Computed values

cubic RbCdF3 [Pm-3m]
functional: GW (G0W0@PBE)
calculated band gap: 6.23 eV

trigonal AsCdClHg [P3m1], P = 0.5 GPa
functional: PBE+D4
volume: 30.1 Å³/atom

cubic MoRe₂Ti [Fm3̄m], under biaxial strain of -2% in the (110) plane
functional: DFT (PBEsol)
density of states within about 0.2 eV of the Fermi level: 0.392 states/eV per atom
mean Fermi velocity: 4.163 10⁵ m/s
energy relative to the unstrained cell: 21.20 meV/atom
mean in-plane stress, positive in tension: -11.62 GPa

orthorhombic AsNiSe [Immm]
functional: DFT (PBEsol)
density of states within about 0.2 eV of the Fermi level: 0.412 states/eV per atom

orthorhombic MoSi₆W₂ [C222], under biaxial strain of +1% in the (001) plane
functional: PET-OMat-S (machine-learned potential)
remark: without LO-TO splitting
top optical phonon: 414 cm-1

orthorhombic C₄CoSc₃ [Immm], +2% (001) biaxial strain, out-of-plane dimension fixed
functional: PET-MAD-S 1.6 (machine-learned potential)
energy relative to the unstrained cell: 10.98 meV/atom
mean in-plane stress, positive in tension: 7.725 GPa

orthorhombic N₅Ti₃V₂ [Immm], -1.5% strain applied along the [100] axis
functional: r2SCAN meta-GGA
longest distance from V to its first shell of neighbours: 2.099 Å
mean transverse strain: 0.405 %

Zr2TaC [P63/mmc]
functional: SevenNet-0 (machine-learned potential)
energy of formation: -0.34 eV/atom

rhombohedral silver aluminate [R3m], P = 3 GPa
functional: DFT-LDA
mean electron mass: 0.36 m_e

orthorhombic CdCuO₄Sn₂ [Imm2]
functional: MACE-MPA-0 (machine-learned potential)
remark: doubtful: it relaxed to a cell whose proportions differ from the given one's by over 8%
energy of formation: -1.07 eV/atom

rhombohedral Al₄C₅HfZr [R3m]
functional: SevenNet-l3i5 (machine-learned potential)
elastic constant C44: 117.4 GPa

tetragonal Co₂NiSi₆ [I4/mmm], +1% strain applied along the [110] axis
functional: DFT (PBE)
mean transverse strain: -0.373 %

tetragonal Ba₃O₉Sn₂Zr [P4/mmm], in the Ba₃ZrTi₂O₉ lattice
functional: DFT (PBEsol)
mean distance to the nearest neighbour: 2.182 Å
mean distance from the Sn site to its 6 nearest neighbours: 2.019 Å

orthorhombic sodium fluoroborate
functional: DFT (PBEsol)
lattice constant a: 6.831 Å
lattice constant b: 6.167 Å
lattice constant c: 6.837 Å
density: 2.532 g/cm³
mean distance to the nearest neighbour: 1.559 Å
observed: a = 6.842, b = 6.272, c = 6.795 Å (293 K, synchrotron powder XRD, on the paper's own axes), density 2.47 g/cm³ (orthorhombic, 293 K)

wurtzite lithium fluoride, under biaxial strain of -1% in the (112̄0) plane
functional: DFT (PBEsol)
remark: without LO-TO splitting
top optical phonon: 531 cm-1
observed: unstrained LiF (Fm-3m): highest zone-centre phonon 305.2 cm⁻¹

rhombohedral scandium aluminate [R3m], -1% strain applied along the [112̄0] axis
functional: rev-vdW-DF2
remark: doubtful
mean electron mass: 1.60 m_e